Computed values

r²SCAN run on In2Al2P3As [P3m1] finished: volume = 23.7 Å^3/atom
GGA-PBEsol run on FeRh4 [I4/mmm] (remark: not the ground state) finished: volume = 13.1 Å^3/atom
r²SCAN run on MoNb2TaAs8 [No. 6] finished: volume = 17.9 Å^3/atom
GGA-PBEsol run on Zn2SrK2Se3S [No. 8] finished: volume = 27.1 Å^3/atom
r²SCAN run on In4PAsSb2 [No. 156] finished: volume = 31.1 Å^3/atom
GGA-PBEsol run on MoMnSc2O6 [No. 146] (remark: doubtful) finished: volume = 11.3 Å^3/atom
PET-OMat-S (machine-learned potential) run on Zn2Rh3Ba [No. 191] finished: volume = 18.7 Å^3/atom
SOGGA run on RhNaS2 [No. 164] finished: volume = 17.4 Å^3/atom
SevenNet-0 (machine-learned potential) run on SnPbTeS [No. 47] finished: volume = 30.4 Å^3/atom
r²SCAN run on beta-RbCO2 finished: volume = 16.0 Å^3/atom [experiment: volume 16.09 Å³/atom (diffraction)]
MACE-MPA-0 (machine-learned potential) run on Zn3S2Se [No. 36] finished: volume = 21.4 Å^3/atom
r2SCAN+rVV10 run on AgKC2 [No. 123] finished: volume = 23.3 Å^3/atom
r²SCAN run on silver aluminum telluride [No. 31] finished: volume = 31.1 Å^3/atom [experiment: AgAlTe2 (I-42d): volume 29.31 Å³/atom (diffraction)]
r²SCAN run on PtTl2Cl4Br2 [No. 139] finished: volume = 27.9 Å^3/atom
MS1 run on Mg2GePbP4 [No. 82] finished: volume = 24.3 Å^3/atom
GGA-PBEsol run on Cu2ZnAlGa [Fmm2] finished: volume = 14.3 Å^3/atom